## tetragonal Cd₄ZnSeTe₄ (space group I4̄m2, tetragonal), Ga atom occupying a Cd lattice site (next to 4 Te), 1 in 20
r2SCAN meta-GGA results
lattice constant a: 4.505 Å
lattice constant c: 32.04 Å
mean distance from the doped site to its 4 nearest neighbours: 2.740 Å
change in volume per atom: 0.008 %

## Al4PAs3 (space group Amm2)
r2SCAN meta-GGA results
lattice constant a: 3.979 Å
lattice constant b: 7.955 Å
lattice constant c: 11.24 Å

## alpha-Zn₃BPO₇, Se atom occupying an O lattice site (site 1 of 9), 1 in 28
HSE06 hybrid DFT results
lattice constant a: 9.679 Å
lattice constant b: 12.96 Å
lattice constant c: 4.950 Å
mean distance from the doped site to its nearest neighbour: 2.190 Å
change in volume per atom: 1.941 %

## rhombohedral Ba₄N₂FBr (space group R3̄m, rhombohedral), C atom occupying a N lattice site, 1 in 8
r2SCAN meta-GGA results
lattice constant a: 4.095 Å
lattice constant c: 43.47 Å
mean distance from the doped site to its 6 nearest neighbours: 2.846 Å
change in volume per atom: 1.119 %

## orthorhombic MgCd₂O₃ (space group Cmc2₁, orthorhombic)
DFT (PBEsol) results
lattice constant a: 10.51 Å
lattice constant b: 6.061 Å
lattice constant c: 5.464 Å

## Rb2MoO4 (space group C2/m), N substituting for O (site 1 of 3), 1 in 16
r2SCAN meta-GGA results
lattice constant a: 12.84 Å
lattice constant b: 6.294 Å
lattice constant c: 7.871 Å
mean distance from the doped site to its nearest neighbour: 1.849 Å
change in volume per atom: 0.882 %

## TaNbCo3Cu (space group R3m), W substituting for Ta, 1 in 4
r2SCAN meta-GGA results
lattice constant a: 4.780 Å
lattice constant c: 11.43 Å
mean distance from the doped site to its 16 nearest neighbours: 2.793 Å
change in volume per atom: -0.545 %

## tetragonal La₂Ir₄AlSn₃ (space group P4̄m2, tetragonal), Cd atom occupying an Al lattice site, 1 in 4
r2SCAN meta-GGA results
lattice constant a: 4.409 Å
lattice constant c: 10.99 Å
mean distance from the doped site to its 4 nearest neighbours: 2.793 Å
change in volume per atom: 0.690 %

## monoclinic Ca₂LaTaO₆ (space group C2/m, monoclinic)
HSE06 hybrid DFT results
lattice constant a: 9.956 Å
lattice constant b: 5.907 Å
lattice constant c: 5.784 Å
density: 5.773 g/cm³
mean distance to the nearest neighbour: 2.099 Å
β of the conventional cell: 123.0 °

## orthorhombic Si₂CN₄ (space group Aea2, orthorhombic)
HSE06 hybrid DFT results
lattice constant a: 5.485 Å
lattice constant b: 13.90 Å
lattice constant c: 4.858 Å
experiment: a = 5.44, b = 13.58, c = 4.81 Å (powder, diffraction, on the paper's own axes)

## wolframite-type InVO4 (space group P2/c), Ga substituting for V, 1 in 4
HSE06 hybrid DFT results
lattice constant a: 4.751 Å
lattice constant b: 5.653 Å
lattice constant c: 4.991 Å
mean distance from the doped site to its 6 nearest neighbours: 1.967 Å
change in volume per atom: 2.391 %

## monoclinic HfHgGa₂ (space group C2/m, monoclinic)
r2SCAN meta-GGA results
lattice constant a: 6.014 Å
lattice constant b: 6.013 Å
lattice constant c: 4.006 Å
density: 11.89 g/cm³
mean distance to the nearest neighbour: 2.917 Å
mean distance from Hg to its 12 nearest neighbours: 2.949 Å

## B11 TiAu (space group P4/nmm, tetragonal)
r2SCAN meta-GGA results
lattice constant a: 3.325 Å
lattice constant c: 6.087 Å
density: 12.08 g/cm³
mean distance to the nearest neighbour: 2.719 Å
shortest distance between two atoms: 2.719 Å
experiment: a = 3.33 Å (TiCu type (B11), room-temperature phase)

## rhombohedral Hf₆NO (space group R3̄, rhombohedral)
r2SCAN meta-GGA results
lattice constant a: 5.560 Å
lattice constant c: 15.46 Å
density: 13.25 g/cm³
mean distance to the nearest neighbour: 2.225 Å
shortest distance between two atoms: 2.221 Å

## monoclinic MgPbSSe (space group P2/m, monoclinic), Sb atom occupying a Se lattice site, 1 in 8
r2SCAN meta-GGA results
lattice constant a: 7.055 Å
lattice constant b: 4.021 Å
lattice constant c: 7.172 Å
mean distance from the doped site to its 6 nearest neighbours: 2.945 Å
change in volume per atom: 1.654 %

## trigonal In₂GaAlAs₄ (space group P3m1, trigonal)
DFT (PBEsol) results
lattice constant a: 4.148 Å
lattice constant c: 13.69 Å